Simulation summary

CuSnO2 (space group C2/m), -4.5% biaxial strain in the (010) plane, other dimensions held | r2SCAN+D3(BJ) | net moment 0.0 μB per atom
MnRu2Ti (space group P4/mmm) | GGA-PBEsol | net moment 0.8 μB per atom
C8H6I4 (space group P-1) | PET-OMAD-S+D3(BJ) (machine-learned potential) | volume 15 Å³ per atom
tetraphosphorus nonasulfide (space group P21/c), uniaxial [100] strain of -2% | r2SCAN+D3(BJ) | volume 25 Å³ per atom [experiment: unstrained P4S9 (P21/c): volume = 25.03 Å³/atom (diffraction)]
Nb7Sn (space group I4/mmm) | r²SCAN | volume 18 Å³ per atom
Ga2SSe, sheet | HSE06@PBE | calculated smallest direct gap 3.178 eV
Al2FeMn (space group P4/mmm) | PBEsol+DMFT | largest lasting moment of a d shell in the paramagnet 2.265 μB | largest instantaneous moment of a d shell 2.750 μB
OsPt3Si4Y2 (space group P-4m2), under biaxial strain of +2.4% in the (001) plane | PET-OMat-S (machine-learned potential) | volume 18 Å³ per atom